V2MoSe6 (P-6m2), +2% uniaxial strain along [11-20]; r²SCAN+rVV10; magnetic moment 0.22 μB per atom
PtCo (R-3m, rhombohedral), at the lattice parameters of PtRu; r²SCAN; magnetic moment 1.12 μB per atom; vs expt.: unstrained PtCo (L1_0, P4/mmm): saturation moment per atom = 0.95 μB (sample only partially ordered, neutron diffraction)
BaMn2F6 (P-31m), spins up-up-down; PBEsol+SOC; magnetic moment 0.37 μB per atom
TiTa2Fe3 (P4/mmm); r²SCAN (remark: doubtful: a reported test of magnetic order or of stability may not show what is said of it); magnetic moment 0.34 μB per atom
tetragonal perovskite monostrontium ruthenate (I4/mcm, tetragonal), at a pressure of 1.5 GPa; BEEF-vdW; magnetic moment 0.40 μB per atom; vs expt.: SrRuO3 (Pnma): net moment = 0.324 μB/atom (roughly, extrapolated to 0 K, by SQUID magnetometry, on a single crystal)
TaMnPd6 (P4/mmm); GGA-PBEsol; magnetic moment 0.56 μB per atom
Mn2ZnGa (I4/mmm, tetragonal); r²SCAN; magnetic moment 0.00 μB per atom
LiUFe4Sb4 (Cmmm, orthorhombic); optB88-vdW; magnetic moment 1.14 μB per atom
VHfS4 (I-4, tetragonal), alternating spin-up and spin-down (110) planes; GGA-PBEsol; magnetic moment 0.00 μB per atom
K2MnS2 (Ibam, orthorhombic), under uniaxial strain of -1.5% in the [100] direction; GGA-PBEsol; magnetic moment 1.00 μB per atom
VO (F-43m); HSE (remark: not the ground state); magnetic moment 1.27 μB per atom
Mg5MnPt6 (Immm, orthorhombic); r²SCAN (remark: not the ground state); magnetic moment 0.38 μB per atom
Cs2LiTiCl6 (P-3m1, trigonal); HSE; magnetic moment 0.10 μB per atom
Zr2Ti2CrN5 (Cm, monoclinic), ↑↑↓ spin order; LDA; magnetic moment 0.06 μB per atom
Mo2Mn (I4/mmm, tetragonal), at the lattice parameters of Nb2Mn; LDA; magnetic moment 0.34 μB per atom
BaCo2Ge (P63/mmc); HSE; magnetic moment 0.93 μB per atom